Computed values

Formula & Space group & System & Theory & Remark & Result & measured \\
\hline
intermetallic TiVMo₂Pd₂ & #74 & - & SevenNet-0 (machine-learned potential) & - & volume per atom 15.3 A^3/atom & - \\
intermetallic YZrZn₂(110) surface & #225 & 9.6 Å film & DFT-r2SCAN & - & average nearest-neighbour interatomic distance 2.891 Å; extent of the slab's atomic coordinates along the surface normal 7.569 Å; smallest interatomic separation 2.834 Å & - \\
Ti₂Nb₂C₃N(112̄0) surface & #166 & 7.7 Å film & vdW-DF3-opt2 & - & WF 4.00 eV & - \\
cubic MgO₂ & - & bromine substitutional on magnesium, 1 in 8 & DFT-PBEsol & - & net μ_spin per cell 3 Bohr magnetons; highest spin magnetic moment among all atomic sites 0.997 Bohr magnetons & - \\
In₄Ga₂AsSb₅ & #156 & lead substitutional on indium (site 2 of 4), 1 in 12 & DFT-PBEsol & doubtful & energy of substitution 0.82 eV & - \\
indium gallium telluride InGaTe₃ & #9 & (010) face, 12.8 Å film & DFT-HSE06 & - & calculated min. direct gap 1.637 eV & - \\
SrMoF6 & Fm-3m & neutral Mo vacancy, 32-atom cell & DFT-r2SCAN & - & mean outward relaxation of the nearest neighbours around the defect 0.240 Å; maximum displacement of a host atom from its unrelaxed position 0.240 Å & - \\
rubidium lithium chromium oxide RbLiCrO₄ & #173 & nitrogen substitutional on oxygen (5-fold site), 1 in 24 & DFT-r2SCAN & - & net μ_spin per cell 1 Bohr magnetons; highest spin magnetic moment among all atomic sites 0.592 Bohr magnetons & - \\
intermetallic CaCu₉Cd₂ & - & (100) slab, about 8 Å thick, with Hg for the outermost Cd & N12-SX & - & WF 4.23 eV & - \\
ramsdellite-type TiO₂ & - & - & OFR2 & - & calculated min. direct gap 2.736 eV & TiO2 (anatase, I41/amd): smallest direct gap 3.5 eV \\
M-YTaO₄ & - & germanium substitutional on tantalum, 1 in 4 & r2SCAN+D3(BJ) & - & net μ_spin per cell 1 Bohr magnetons; highest spin magnetic moment among all atomic sites 0.181 Bohr magnetons & - \\
RuNi5Cu2 & Immm & - & SevenNet-l3i5 (machine-learned potential) & - & bulk modulus B_0 207 GPa & - \\
cesium thallium bromide Cs₂Tl₃Br₅ & #12 & neutral thallium monovacancy (6-fold site), 30-atom cell & optPBE-vdW & - & calculated max. energy gap near E_F 2.879 eV; calculated energy separation between the highest filled and lowest empty states 0.000 eV & - \\
yttrium gold silicide Y₃Au₄Si₄ & #71 & - & DFT-PBEsol & - & density of states within about 0.4 eV of the Fermi energy 0.372 states/eV per atom; G_Hill 60.75 GPa; Hill-averaged Young's modulus 156.2 GPa; VRH Poisson's ratio 0.285 & - \\
zirconium titanium nitride Zr₃Ti₂N₅ & #139 & (110) face, 8.9 Å film & r2SCAN+D3(BJ)-ATM & - & density of states within about 0.2 eV of the Fermi energy 0.416 states/eV per atom & - \\
hcp Sn(0001) surface & - & 10.6 Å film & DFT-r2SCAN & - & density of states within about 0.2 eV of the Fermi energy 0.582 states/eV per atom & - \\
intermetallic Pd₂Au₆Al(110) surface & #12 & 5.8 Å film & DFT-PBEsol & - & surface energy 1.29 J/m^2 & - \\
tantalum niobium nitride TaNbN₂ & #150 & fluorine substitutional on nitrogen (next to 2 Nb and 3 Ta), 1 in 18 & PET-MAD-S 1.6 (machine-learned potential) & - & energy of substitution 0.84 eV & - \\
scandium zirconium aluminum carbide Sc₂ZrAlC & #123 & neutral zirconium monovacancy, 30-atom cell & DFT-r2SCAN & - & mean outward relaxation of the nearest neighbours around the defect 0.105 Å & - \\
YTlGeBr₆(112̄0) surface & #149 & 7.2 Å film & DFT-r2SCAN & - & valence band maximum below the vacuum level 7.01 eV & - \\
Ba2Au2SnAs & P-6m2 & neutral Ba vacancy, 24-atom cell & WC & - & density of states within about 0.4 eV of the Fermi energy 0.529 states/eV per atom & - \\
intermetallic TiMnCoPt & #216 & scandium substitutional on titanium, 1 in 8 & PBEsol+DMFT & - & max. long-lived d moment (PM state) 3.743 Bohr magnetons; maximum short-time (τ = 0) d-shell moment 3.865 Bohr magnetons & - \\
ZrNiGe & P63mc & (10-10) surface, 10.6 Å film & DFT-PBEsol & - & WF 4.83 eV & - \\
Pd2Ge3 & Pnma & Co substituting for Pd (6-fold site), 6.25% Co & DFT-r2SCAN & - & length of lattice vector a 16.75 Å; length of lattice vector b 3.215 Å; c lattice constant 6.313 Å; mean distance between the dopant and its 6 nearest neighbours 2.380 Å; change in average atomic volume -1.309 % & - \\
cadmium indium gallium oxide CdInGaO₄ & #8 & nitrogen substitutional on oxygen (next to 2 Cd, 1 Ga and 1 In), 1 in 16 & DFT-r2SCAN & - & net μ_spin per cell 1 Bohr magnetons; highest spin magnetic moment among all atomic sites 0.640 Bohr magnetons & - \\
strontium ruthenium silver phosphide SrRuAgP & #129 & (100) face, 7.9 Å film & DFT-HSE06 & - & WF 3.70 eV & - \\
CuHfNS & #166 & phosphorus substitutional on sulfur, 1 in 8 & DFT-r2SCAN & - & calculated max. energy gap near E_F 0.691 eV; calculated energy separation between the highest filled and lowest empty states 0.000 eV & - \\
TaNb2VC2 & P3m1 & (11-20) surface, 9.2 Å film & rev-vdW-DF2 & doubtful: it includes the strain energy of another functional's geometry & surface energy 3.36 J/m^2 & - \\
TeO₂ & #26 & - & r2SCAN+D3(BJ) & - & calculated band gap 3.53 eV & TeO2 (P41212): band gap 3.58 eV (powder, 295 K, diffuse reflectance) \\
intermetallic Mo₂Co₃RhCu₂ & #21 & - & DFT-PBEsol & doubtful: it relaxed to a cell whose proportions differ from the given one's by over 8% & ΔE_f 0.02 eV/atom & - \\
yttrium nickel germanide YNiGe & #62 & neutral germanium monovacancy, 24-atom cell & DFT-r2SCAN & - & mean outward relaxation of the nearest neighbours around the defect 0.035 Å; maximum displacement of a host atom from its unrelaxed position 0.285 Å & - \\
In2SbSe & P4/mmm & (110) surface, 5.9 Å film & DFT-r2SCAN & - & density of states within about 0.2 eV of the Fermi energy 0.292 states/eV per atom & - \\